First-principles data

compound	symmetry	theory	volume per atom [A^3/atom]	experiment
A15 Nb3Sn	Pm-3n	GGA-PBEsol	18	volume 18.49 Å³/atom (diffraction)